First-principles data

HfNb3O8 (Pmmm, no. 47), +0.8% biaxial strain in the (001) plane
functional: DFT-PBEsol
mean atomic volume: 12 Å³/atom

In2SeS (R3m), +2.25% shear strain between [1-100] and [0001]
functional: HSE06@PBE
calculated band gap: 0.9 eV

YPt2Si2 (P4/nmm)
functional: CHGNet 0.3.0 (machine-learned potential)
mean atomic volume: 17 Å³/atom

ordered Sn0.5Si0.5O2 (P21/c, no. 14)
functional: DFT-PBEsol
conduction-band effective mass: 0.29 m₀

ordered Zr0.5Ti0.5O2 (I-4m2, no. 119), -2% biaxial strain in the (001) plane
functional: DFT-PBE
remark: without LO-TO splitting
maximum zone-center phonon frequency (no LO-TO splitting): 682 1/cm
lab value: unstrained Zr0.5Ti0.5O2 (zirconium titanate, Zr/Ti disordered, Pbcn): highest zone-centre phonon 790 cm⁻¹ (powder, Raman spectroscopy)

FeCo2Ni (P-6m2, no. 187)
functional: LAK
remark: doubtful: it includes the strain energy of another functional's geometry
formation energy: 0.1 eV per atom

InSbSeTe2, 2D sheet
functional: revPBE
remark: doubtful
valence band maximum below the vacuum level: 5.6 eV

LiNbO3 (C2/m), +2% biaxial strain in the (001) plane
functional: DFT-PBE
mean atomic volume: 13 Å³/atom
lab value: unstrained LiNbO3 (R3c): volume 10.62 Å³/atom (300 K, diffraction)

normal spinel Mg2SnO4
functional: PET-OMat-S (machine-learned potential)
mean atomic volume: 12 Å³/atom

Pb2FeTaO6 (P4/mmm), -1% biaxial strain in the (100) plane
functional: DFT-PBE
magnetic moment: 0.4 μ_B/atom

Co3Pd (C2/m, no. 12), +1.5% biaxial strain in the (001) plane, other dimensions held
functional: optB88-vdW
N(E) within ~0.2 eV of EF: 1.015 states/eV per atom
spin polarization near the Fermi level: -73.35 %
max. atomic spin moment ms: 1.722 μ_B

Hf2TiVN4 (Cmmm, no. 65), +2% biaxial strain in the (001) plane
functional: DFT-PBEsol
mean atomic volume: 11 Å³/atom

Cu2Co2PAs (P4mm, no. 99)
functional: DFT-PBEsol
N(E) within ~0.2 eV of EF: 0.629 states/eV per atom

CdCl2-type NiCl2, at 3 GPa
functional: rev-vdW-DF2
max. atomic spin moment ms: 1.410 μ_B
lab value: NiCl2 (R-3m) at ambient pressure: ordered moment 2.11 μB (for Ni)

RbH8InN4 (P4/n, no. 85)
functional: DFT-PBEsol
formation energy: -0.4 eV per atom

GdCuSn (P63mc, no. 186), +2% uniaxial strain along [1-100], other dimensions held
functional: MACE-MPA-0 (machine-learned potential)
strain-induced change in total energy: 3.924 meV per atom
uniaxial stress σ (positive in tension): 2.746 GPa

ZrTiSiGe (Pmm2, no. 25), +1.5% uniaxial strain along [100]
functional: DFT-PBEsol
maximum first-shell bond length around germanium: 2.986 Å
average lateral strain: -0.497 %

VTiC2 (P-6m2, no. 187)
functional: PET-OMat-S (machine-learned potential)
remark: without LO-TO splitting
maximum zone-center phonon frequency (no LO-TO splitting): 677 1/cm

bcc Ti
functional: RPBE
total density of states (TDOS) at EF: 2.313 states/eV per atom
mean Fermi velocity ⟨vF⟩: 2.816 10⁵ m/s

SnNb2O6 (R3, no. 146)
functional: RPBE
calculated band gap: 2.2 eV
lab value: SnNb2O6 (C2/c): optical gap 2.3 eV (powder, diffuse reflectance)

Sr2HfPbO6 (P4/mmm, no. 123)
functional: TPSS
conduction-band effective mass: 0.23 m₀

ordered Sn0.5Si0.5C (P3m1, no. 156), -3% uniaxial strain along [0001], other dimensions held
functional: HSE06@PBE
calculated band gap: 1.6 eV

Zn3Bi2S2Cl8 (C2/m, no. 12)
functional: PET-OMAD-S+D3(BJ) (machine-learned potential)
remark: without LO-TO splitting
maximum zone-center phonon frequency (no LO-TO splitting): 406 1/cm

Mo3Mn3IrPt (Pm, no. 6), +1.5% biaxial strain in the (001) plane
functional: DFT (LDA)
lattice constant a: 5.416 Å
lattice parameter b: 4.275 Å
unit cell dimension c: 5.328 Å
calculated density: 13.06 g/cm³
mean nearest-neighbor separation: 2.531 Å
min. Mo–1NN distance: 2.475 Å